According to PBEsol on HSE06 bands + SOC, cubic boron nitride has a one-third of the trace of the electron mobility tensor at 300 K of 1242 cm²/Vs, an average electron mobility in the strained plane at 300 K of 1242 cm²/Vs, a mobility of electrons along the normal to the strained plane at T = 300 K of 1242 cm²/Vs, an isotropically averaged hole mobility (T = 300 K) of 363.8 cm²/Vs, an in-plane averaged hole mobility μ$_{h}$ (strained plane, T = 300 K) of 363.8 cm²/Vs and a p-type carrier mobility at 300 K, perpendicular to the plane of applied strain of 363.8 cm²/Vs. Measurements on BN (F-43m) find an electron mobility of 200 cm²/(V s) (zincblende, n-type, highest achieved, donor density 6e16 cm-3) and a hole mobility of 500 cm²/(V s) (cubic, 300 K). According to PBEsol on HSE06 bands + SOC, 3R-indium monoselenide has a one-third of the trace of the electron mobility tensor at 300 K of 1036 cm²/Vs, a μ$_{e}$,ab (300 K) of 870.9 cm²/Vs, a c-axis electron mobility at 300 K of 1365 cm²/Vs, an average electron mobility in the strained plane at 300 K of 870.9 cm²/Vs, a mobility of electrons along the normal to the strained plane at T = 300 K of 1365 cm²/Vs and an isotropically averaged hole mobility (T = 300 K) of 126.5 cm²/Vs. Experiment gives it an electron mobility of 1390 cm²/(V s) (3.2e+14 carriers per cm³, in the basal plane, 295 K, Hall mobility, Hall effect). Experiment gives InSe (phase not stated) a hole mobility of 5 cm²/(V s). According to PBEsol on HSE06 bands + SOC, tetragonal MgCsSb in No. 129 has a one-third of the trace of the electron mobility tensor at 300 K of 128.4 cm²/Vs, a μ$_{e}$,ab (300 K) of 169.3 cm²/Vs, a c-axis electron mobility at 300 K of 46.53 cm²/Vs, an isotropically averaged hole mobility (T = 300 K) of 53.50 cm²/Vs, a μ$_{h}$ (⊥ c, 300 K) of 73.22 cm²/Vs and a mobility of holes in the c direction at 300 K of 14.06 cm²/Vs. At the PBEsol on HSE06 bands + SOC level, tetragonal ScMgNO in No. 123 (under an applied pressure of 3 GPa) (remark: doubtful) shows a one-third of the trace of the electron mobility tensor at 300 K of 528.6 cm²/Vs, a μ$_{e}$,ab (300 K) of 767.2 cm²/Vs, a c-axis electron mobility at 300 K of 51.42 cm²/Vs, an isotropically averaged hole mobility (T = 300 K) of 340.7 cm²/Vs, a μ$_{h}$ (⊥ c, 300 K) of 490.1 cm²/Vs and a mobility of holes in the c direction at 300 K of 41.88 cm²/Vs. According to PBEsol on HSE06 bands + SOC, tetragonal ZnBeS$_{2}$ in No. 115 ((001) biaxial strain, ε = -1.5%) has a one-third of the trace of the electron mobility tensor at 300 K of 154.3 cm²/Vs, an average electron mobility in the strained plane at 300 K of 123.9 cm²/Vs, a mobility of electrons along the normal to the strained plane at T = 300 K of 215.3 cm²/Vs, an isotropically averaged hole mobility (T = 300 K) of 83.47 cm²/Vs, an in-plane averaged hole mobility μ$_{h}$ (strained plane, T = 300 K) of 82.49 cm²/Vs and a p-type carrier mobility at 300 K, perpendicular to the plane of applied strain of 85.41 cm²/Vs. According to PBEsol on HSE06 bands + SOC, tetragonal B$_{2}$PN in No. 115 (remark: doubtful) has a one-third of the trace of the electron mobility tensor at 300 K of 685.7 cm²/Vs, a μ$_{e}$,ab (300 K) of 844.8 cm²/Vs, a c-axis electron mobility at 300 K of 367.6 cm²/Vs, an isotropically averaged hole mobility (T = 300 K) of 474.7 cm²/Vs, a μ$_{h}$ (⊥ c, 300 K) of 483.0 cm²/Vs and a mobility of holes in the c direction at 300 K of 458.2 cm²/Vs. At the PBEsol on HSE06 bands + SOC level, wurtzite indium phosphide in No. 186 shows a one-third of the trace of the electron mobility tensor at 300 K of 3433 cm²/Vs, a μ$_{e}$,ab (300 K) of 3209 cm²/Vs, a c-axis electron mobility at 300 K of 3880 cm²/Vs, an average electron mobility in the strained plane at 300 K of 3545 cm²/Vs, a mobility of electrons along the normal to the strained plane at T = 300 K of 3209 cm²/Vs and an isotropically averaged hole mobility (T = 300 K) of 135.3 cm²/Vs. Experiment gives InP (cubic, F-43m) a hole mobility of 150 cm²/(V s) (300 K). Experiment gives InP (phase not stated) an electron mobility of 4600 cm²/(V s) (single crystal, 298 K, typical bulk value). Experiment gives InP (sphalerite, F-43m) an electron mobility of 4600 cm²/(V s) (298 K). Experiment gives InP (zincblende, F-43m) an electron mobility of 4500 cm²/(V s) (300 K). According to PBEsol on HSE06 bands + SOC, rhombohedral InRbO$_{2}$ in No. 166 (under uniaxial strain of +1.5% in the [0001] direction) has a one-third of the trace of the electron mobility tensor at 300 K of 141.3 cm²/Vs, an electron mobility μ$_{e}$ in the loading direction at T = 300 K of 109.3 cm²/Vs and an average μ$_{e}$ perpendicular to the stress direction at T = 300 K of 157.3 cm²/Vs. At the PBEsol on HSE06 bands + SOC level, zincblende magnesium telluride (under uniaxial strain of -1.2% in the [110] direction) shows a one-third of the trace of the electron mobility tensor at 300 K of 440.0 cm²/Vs, an electron mobility μ$_{e}$ in the loading direction at T = 300 K of 433.4 cm²/Vs, an average μ$_{e}$ perpendicular to the stress direction at T = 300 K of 443.2 cm²/Vs, an isotropically averaged hole mobility (T = 300 K) of 38.90 cm²/Vs, a hole mobility parallel to the applied stress at 300 K of 60.91 cm²/Vs and a mean hole mobility transverse to the applied stress at 300 K of 27.90 cm²/Vs. At the PBEsol on HSE06 bands + SOC level, KInTe2 in I-4m2 shows a one-third of the trace of the electron mobility tensor at 300 K of 278.1 cm²/Vs, a μ$_{e}$,ab (300 K) of 257.7 cm²/Vs and a c-axis electron mobility at 300 K of 318.9 cm²/Vs. According to PBEsol on HSE06 bands + SOC, wurtzite zinc sulfide in No. 186 (under uniaxial strain of +2.4% in the [11$\bar{2}$0] direction) has a one-third of the trace of the electron mobility tensor at 300 K of 419.2 cm²/Vs, an electron mobility μ$_{e}$ in the loading direction at T = 300 K of 421.7 cm²/Vs, an average μ$_{e}$ perpendicular to the stress direction at T = 300 K of 418.0 cm²/Vs, an isotropically averaged hole mobility (T = 300 K) of 49.04 cm²/Vs, a hole mobility parallel to the applied stress at 300 K of 30.90 cm²/Vs and a mean hole mobility transverse to the applied stress at 300 K of 58.11 cm²/Vs. In the lab, unstrained ZnS (phase not stated) shows an electron mobility of 180 cm²/(V s) (300 K, high-purity) and a hole mobility of 10 cm²/(V s) (300 K, high purity). At the PBEsol on HSE06 bands + SOC level, rhombohedral ordered Mg$_{0.5}$Zn$_{0.5}$S$_{0.5}$Se$_{0.5}$ in No. 160 (remark: doubtful) shows a one-third of the trace of the electron mobility tensor at 300 K of 423.4 cm²/Vs, a μ$_{e}$,ab (300 K) of 443.6 cm²/Vs, a c-axis electron mobility at 300 K of 383.0 cm²/Vs, an average electron mobility in the strained plane at 300 K of 413.3 cm²/Vs, a mobility of electrons along the normal to the strained plane at T = 300 K of 443.6 cm²/Vs and an isotropically averaged hole mobility (T = 300 K) of 49.01 cm²/Vs. According to PBEsol on HSE06 bands + SOC, HfZrS4 in P2/m (-0.8% biaxial strain in the (001) plane) has a one-third of the trace of the electron mobility tensor at 300 K of 30.46 cm²/Vs, an average electron mobility in the strained plane at 300 K of 29.78 cm²/Vs and a mobility of electrons along the normal to the strained plane at T = 300 K of 31.81 cm²/Vs. According to PBEsol on HSE06 bands + SOC, tetragonal B$_{4}$PAsSb$_{2}$ in No. 121 (remark: doubtful) has a one-third of the trace of the electron mobility tensor at 300 K of 844.3 cm²/Vs, a μ$_{e}$,ab (300 K) of 1176 cm²/Vs, a c-axis electron mobility at 300 K of 180.9 cm²/Vs, an average electron mobility in the strained plane at 300 K of 1176 cm²/Vs, a mobility of electrons along the normal to the strained plane at T = 300 K of 180.9 cm²/Vs and an isotropically averaged hole mobility (T = 300 K) of 4380 cm²/Vs. At the PBEsol on HSE06 bands + SOC level, rhombohedral ZnLi$_{4}$N$_{2}$ in No. 166 shows a one-third of the trace of the electron mobility tensor at 300 K of 108.2 cm²/Vs, a μ$_{e}$,ab (300 K) of 114.5 cm²/Vs, a c-axis electron mobility at 300 K of 95.60 cm²/Vs, an isotropically averaged hole mobility (T = 300 K) of 35.00 cm²/Vs, a μ$_{h}$ (⊥ c, 300 K) of 36.81 cm²/Vs and a mobility of holes in the c direction at 300 K of 31.39 cm²/Vs. At the PBEsol on HSE06 bands + SOC level, bulk Janus 3R-MoSSe ((0001) biaxial strain, ε = +0.75%) (remark: doubtful) shows a one-third of the trace of the electron mobility tensor at 300 K of 110.1 cm²/Vs and an average electron mobility in the strained plane at 300 K of 164.4 cm²/Vs. According to PBEsol on HSE06 bands + SOC, tetragonal ordered Ge$_{0.75}$Si$_{0.25}$ in No. 115 has a one-third of the trace of the electron mobility tensor at 300 K of 16410 cm²/Vs, a μ$_{e}$,ab (300 K) of 15110 cm²/Vs, a c-axis electron mobility at 300 K of 19010 cm²/Vs, an isotropically averaged hole mobility (T = 300 K) of 1765 cm²/Vs, a μ$_{h}$ (⊥ c, 300 K) of 1768 cm²/Vs and a mobility of holes in the c direction at 300 K of 1760 cm²/Vs. Experimentally, Ge0.75Si0.25 (alloy, Fd-3m) has an electron mobility of 370 cm²/(V s) (2.9e+16 carriers per cm³). At the PBEsol on HSE06 bands + SOC level, SnGeO4 in I-4m2 (-1.6% biaxial strain in the (001) plane) shows a one-third of the trace of the electron mobility tensor at 300 K of 290.4 cm²/Vs, an average electron mobility in the strained plane at 300 K of 276.9 cm²/Vs and a mobility of electrons along the normal to the strained plane at T = 300 K of 317.5 cm²/Vs. At the PBEsol on HSE06 bands + SOC level, trigonal ordered AlP$_{0.5}$Sb$_{0.5}$ in No. 156 (under an applied pressure of 1 GPa) shows a one-third of the trace of the electron mobility tensor at 300 K of 1693 cm²/Vs, a μ$_{e}$,ab (300 K) of 1903 cm²/Vs, a c-axis electron mobility at 300 K of 1272 cm²/Vs, an isotropically averaged hole mobility (T = 300 K) of 587.9 cm²/Vs, a μ$_{h}$ (⊥ c, 300 K) of 815.2 cm²/Vs and a mobility of holes in the c direction at 300 K of 133.3 cm²/Vs. At the PBEsol on HSE06 bands + SOC level, orthorhombic Ga$_{2}$STe$_{2}$ in No. 44 shows a one-third of the trace of the electron mobility tensor at 300 K of 129.6 cm²/Vs and an isotropically averaged hole mobility (T = 300 K) of 81.60 cm²/Vs. According to PBEsol on HSE06 bands + SOC, hexagonal BeCsAs in No. 187 has a one-third of the trace of the electron mobility tensor at 300 K of 88.74 cm²/Vs, a μ$_{e}$,ab (300 K) of 100.5 cm²/Vs, a c-axis electron mobility at 300 K of 65.23 cm²/Vs, an isotropically averaged hole mobility (T = 300 K) of 49.44 cm²/Vs, a μ$_{h}$ (⊥ c, 300 K) of 72.96 cm²/Vs and a mobility of holes in the c direction at 300 K of 2.391 cm²/Vs. At the PBEsol on HSE06 bands + SOC level, monoclinic ordered MgHf$_{0.5}$Zr$_{0.5}$N$_{2}$ in No. 10 ((010) biaxial strain, ε = +2.4%) (remark: doubtful) shows a one-third of the trace of the electron mobility tensor at 300 K of 210.3 cm²/Vs, an average electron mobility in the strained plane at 300 K of 187.8 cm²/Vs, a mobility of electrons along the normal to the strained plane at T = 300 K of 255.4 cm²/Vs, an isotropically averaged hole mobility (T = 300 K) of 111.4 cm²/Vs, an in-plane averaged hole mobility μ$_{h}$ (strained plane, T = 300 K) of 58.13 cm²/Vs and a p-type carrier mobility at 300 K, perpendicular to the plane of applied strain of 218.1 cm²/Vs. According to PBEsol on HSE06 bands + SOC, NaAlS2 in R3m has a one-third of the trace of the electron mobility tensor at 300 K of 75.77 cm²/Vs, a μ$_{e}$,ab (300 K) of 92.83 cm²/Vs and a c-axis electron mobility at 300 K of 41.64 cm²/Vs. According to PBEsol on HSE06 bands + SOC, rhombohedral GeHfO$_{3}$ in No. 160 has a one-third of the trace of the electron mobility tensor at 300 K of 51.44 cm²/Vs, a μ$_{e}$,ab (300 K) of 52.27 cm²/Vs and a c-axis electron mobility at 300 K of 49.78 cm²/Vs. At the PBEsol on HSE06 bands + SOC level, tetragonal Ga$_{3}$NP$_{2}$ in No. 119 shows a one-third of the trace of the electron mobility tensor at 300 K of 1817 cm²/Vs, a μ$_{e}$,ab (300 K) of 1658 cm²/Vs, a c-axis electron mobility at 300 K of 2136 cm²/Vs, an electron mobility μ$_{e}$ in the loading direction at T = 300 K of 2136 cm²/Vs, an average μ$_{e}$ perpendicular to the stress direction at T = 300 K of 1658 cm²/Vs and an isotropically averaged hole mobility (T = 300 K) of 200.3 cm²/Vs. According to PBEsol on HSE06 bands + SOC, trigonal ordered Mg$_{0.5}$Zn$_{0.5}$O in No. 156 ((0001) biaxial strain, ε = +1%) has a one-third of the trace of the electron mobility tensor at 300 K of 172.2 cm²/Vs, an average electron mobility in the strained plane at 300 K of 200.2 cm²/Vs and a mobility of electrons along the normal to the strained plane at T = 300 K of 116.3 cm²/Vs. According to PBEsol on HSE06 bands + SOC, trigonal antimony trisulfide in No. 164 has a one-third of the trace of the electron mobility tensor at 300 K of 128.3 cm²/Vs, a μ$_{e}$,ab (300 K) of 184.2 cm²/Vs, a c-axis electron mobility at 300 K of 16.60 cm²/Vs, an isotropically averaged hole mobility (T = 300 K) of 48.87 cm²/Vs, a μ$_{h}$ (⊥ c, 300 K) of 48.26 cm²/Vs and a mobility of holes in the c direction at 300 K of 50.11 cm²/Vs. When Sb2S3 (orthorhombic, Pnma) is measured, the electron mobility is 15 cm²/(V s) and the hole mobility is 45 cm²/(V s) (300 K). At the PBEsol on HSE06 bands + SOC level, 2H-tungsten disulfide (under uniaxial strain of +1% in the [11$\bar{2}$0] direction) shows a one-third of the trace of the electron mobility tensor at 300 K of 117.5 cm²/Vs, an electron mobility μ$_{e}$ in the loading direction at T = 300 K of 135.5 cm²/Vs, an average μ$_{e}$ perpendicular to the stress direction at T = 300 K of 108.4 cm²/Vs, an isotropically averaged hole mobility (T = 300 K) of 989.2 cm²/Vs, a hole mobility parallel to the applied stress at 300 K of 1228 cm²/Vs and a mean hole mobility transverse to the applied stress at 300 K of 869.6 cm²/Vs. According to PBEsol on HSE06 bands + SOC, tetragonal ordered AlP$_{0.75}$As$_{0.25}$ in No. 115 ((001) biaxial strain, ε = +2%) (remark: doubtful) has a one-third of the trace of the electron mobility tensor at 300 K of 560.8 cm²/Vs, a mobility of electrons along the normal to the strained plane at T = 300 K of 269.3 cm²/Vs and an in-plane averaged hole mobility μ$_{h}$ (strained plane, T = 300 K) of 196.5 cm²/Vs. At the PBEsol on HSE06 bands + SOC level, cubic InPtZrLi in No. 216 ((001) biaxial strain, ε = -1%) shows a one-third of the trace of the electron mobility tensor at 300 K of 36.16 cm²/Vs, an average electron mobility in the strained plane at 300 K of 37.10 cm²/Vs, a mobility of electrons along the normal to the strained plane at T = 300 K of 34.30 cm²/Vs, an isotropically averaged hole mobility (T = 300 K) of 37.28 cm²/Vs, an in-plane averaged hole mobility μ$_{h}$ (strained plane, T = 300 K) of 39.60 cm²/Vs and a p-type carrier mobility at 300 K, perpendicular to the plane of applied strain of 32.64 cm²/Vs. At the PBEsol on HSE06 bands + SOC level, BeZn3S4 in P-43m shows a one-third of the trace of the electron mobility tensor at 300 K of 358.8 cm²/Vs and an isotropically averaged hole mobility (T = 300 K) of 36.14 cm²/Vs. According to PBEsol on HSE06 bands + SOC, rhombohedral Al4C3 in R-3m (-1.5% biaxial strain in the (11-20) plane) has a one-third of the trace of the electron mobility tensor at 300 K of 192.8 cm²/Vs, an average electron mobility in the strained plane at 300 K of 75.99 cm²/Vs, a mobility of electrons along the normal to the strained plane at T = 300 K of 426.4 cm²/Vs, an isotropically averaged hole mobility (T = 300 K) of 54.94 cm²/Vs, an in-plane averaged hole mobility μ$_{h}$ (strained plane, T = 300 K) of 67.13 cm²/Vs and a p-type carrier mobility at 300 K, perpendicular to the plane of applied strain of 30.55 cm²/Vs.